First-principles data

MgZnO2 (P3m1) (+2% biaxial strain in the (0001) plane) was studied in r²SCAN, where its volume equals 12.0 Å³/atom.
Within r²SCAN, InGa3SbAs3 (Amm2) is found to have a volume of 25.6 Å³/atom.
Within r2SCAN+D3(BJ), Se5S3 (P1) (under an applied pressure of 2 GPa) is found to have a volume of 24.8 Å³/atom.
Hf2TiAl (Fm-3m) was studied in HSE06, where its calculated band gap equals 0.00 eV.
BaMgPH (P63mc) was studied in r²SCAN, where its formation energy equals -0.95 eV/atom.
Within PBEsol, MoRh2Al (P4/mmm) (remark: without LO-TO splitting) is found to have a highest zone-center phonon of 348 cm-1.
Within TM, MgB2GeN4 (I-42m) is found to have a calculated smallest direct gap of 3.218 eV.
CdBe3Se3Te (R3m) was studied in SevenNet-l3i5 (machine-learned potential) (remark: without LO-TO splitting), where its highest zone-center phonon equals 460 cm-1.
Within vdW-DF2, manganese gallium oxide (P-3m1) (remark: not the ground state) is found to have a density of states within about 0.2 eV of the Fermi level of 0.282 states/eV per atom, a spin polarisation near the Fermi level of 82.15 % and a largest spin moment on one atom of 4.318 μB. Experiment gives MnGa2O4 (spinel, Fd-3m) an ordered moment of 3.6 μB (for Mn, Mn2+ on tetrahedral A sites, neutron diffraction).
Na3IF2 (P-3m1) was studied in PBEsol, where its bulk modulus equals 29 GPa.
Within PBEsol, AgAl (Cmme) is found to have a calculated band gap of 0.00 eV.
Within r²SCAN, Sr2IrCuC (P4/mmm) is found to have a volume of 22.9 Å³/atom.
Within r²SCAN, CoPdNi4 (F-43m) is found to have a density of states within about 0.2 eV of the Fermi level of 1.183 states/eV per atom, a spin polarisation near the Fermi level of -76.16 %, a shear modulus (Hill average) of 63.57 GPa, a Young's modulus (Hill average) of 165.4 GPa, an elastic constant C11 of 198.6 GPa and an elastic constant C12 of 108.2 GPa.
Within SevenNet-0 (machine-learned potential), indium orthotantalate (F-43m) is found to have a volume of 30.4 Å³/atom. Measurements on InTaO4 (P2/c) find a volume of 11.98 Å³/atom (diffraction).
ScMn2Si2 (I4/mmm) was studied in LDA, where its magnetic moment equals 0.63 μB/atom.
Ba2CoAl (R3m) was studied in BEEF-vdW, where its volume equals 36.0 Å³/atom.